Compound; Space group; System; observed; Method; Remark; Result
TiIrAl₅; P4/mmm; neutral Al vacancy (V_Al) (12-fold site), 28-atom simulation cell, with respect to the elemental phases; -; BLYP; doubtful: it includes the strain energy of another functional's geometry; formation energy 0.96 eV
WPd₁₂Sn₃; P4/mmm; Pt substitutional on Pd (Pt_Pd) (site 3 of 5), 4.17% Pt doping; -; HSE06; -; DOS near E_F (about ±0.4 eV) 0.396 states/eV per atom
Ta₃TiVC₅; R3m; neutral C vacancy (Vac_C) (site 3 of 5), 40-site supercell; -; PBEsol; -; DOS near E_F (about ±0.4 eV) 0.361 states/eV per atom
Sn₄GeTe₅; C2/m; neutral Sn vacancy (V_Sn) (site 2 of 2), 30-atom simulation cell, with respect to the elemental phases; -; HSE06; doubtful: it includes the strain energy of another functional's geometry; formation energy 0.54 eV
Ca2Mg3Au2Ga; Cm; neutral Au vacancy (next to 3 Ca, 1 Ga and 5 Mg), 48-atom cell, from the pure elements; -; r2SCAN; -; formation energy 2.25 eV
SnS2; R-3m; Ca substituting for Sn (site 2 of 2), 1 in 12; -; rVV10; doubtful: this method may have relaxed the cell to another structure than the given one; substitutional energy -0.61 eV
V₂B₃; Cmcm; -; volume 8.41 Å³/atom (diffraction); r2SCAN; -; average volume per atom 8.2 A^3/atom
FrCuO(100) surface; Cmcm; 15.2 Å thick layer; -; r2SCAN; -; E_vac − E_CBM 1.41 eV
β-uranium disilicide(112̄0) surface; P6/mmm; 6.0 Å thick layer; USi2 (phase not stated): work function 3 eV (thermionic emission); PBEsol; -; work function 3.91 eV
WInO₄; P2₁/c; -; -; r2SCAN; -; DOS near E_F (about ±0.4 eV) 0.391 states/eV per atom
Zr₂TiS₆; C2/m; nanosheet, 2L; -; r2SCAN+D3(BJ); -; calculated min. direct gap 0.932 eV
MnFe₃PtPd; Pmm2; -; -; r2SCAN; -; formation energy from the elements -0.14 eV/atom
Cr₂MoVN₄(112̄0) surface; P6̄m2; 5.5 Å thick layer; -; HSE06; -; work function 4.22 eV
CoCu4; R-3m; (10-11) surface, 8.6 Å film; -; PBEsol; -; magnetic moment 0.32 μB per atom
YScSe₂; R3m; -; -; r2SCAN; -; average volume per atom 22.3 A^3/atom
Bi₂S₂Se; -; nanosheet; -; PBEsol+D3(BJ); -; E_vac − E_CBM 5.40 eV
ScAgP₂Se₆; -; nanosheet; -; HSE06; -; ionization energy 6.37 eV
In₃As₂Sb; Pmm2; Se substitutional on As (Se_As) (site 2 of 3), 25% Se doping; -; r2SCAN; -; "lattice parameter a 4.491 Å; lattice constant b 13.49 Å; unit-cell parameter c 6.263 Å; ⟨d_NN⟩ (dopant site, 4-fold coordination) 2.776 Å; ΔV/V (per-atom volumes) 3.117 %"
Sr₂ZnNSb; P2₁/m; neutral antisite Sr on the Zn sublattice (Sr_Zn), 30-atom simulation cell, with respect to the elemental phases; -; r2SCAN+D3(BJ); doubtful: it includes the strain energy of another functional's geometry; formation energy 1.24 eV
In₈P₅As₃; P3m1; Si substitutional on P (Si_P) (site 5 of 5), on 1 of 15 sublattice sites; -; PBEsol; -; substitutional energy 1.53 eV
TiHf2TaSe8; P2/m; Te substituting for Se (site 2 of 4), 1 in 16; -; r2SCAN+D3(BJ); -; DOS near E_F (about ±0.4 eV) 0.341 states/eV per atom
vanadium diselenide; R3m; -; -; PET-OMat-S (machine-learned potential); doubtful: it includes the strain energy of another functional's geometry; formation energy from the elements -0.70 eV/atom
paramontroseite vanadium dioxide(100) surface; Pnma; 4.6 Å thick layer; -; SevenNet-0 (machine-learned potential); -; surface energy per unit area 0.53 J m-2
Cu2Te; C2/m; Bi substituting for Te, 1 in 8; -; r2SCAN+D3(BJ); -; "lattice parameter a 7.827 Å; lattice constant b 3.848 Å; unit-cell parameter c 7.447 Å; ⟨d_NN⟩ (dopant site, 6-fold coordination) 2.762 Å; ΔV/V (per-atom volumes) 0.006 %"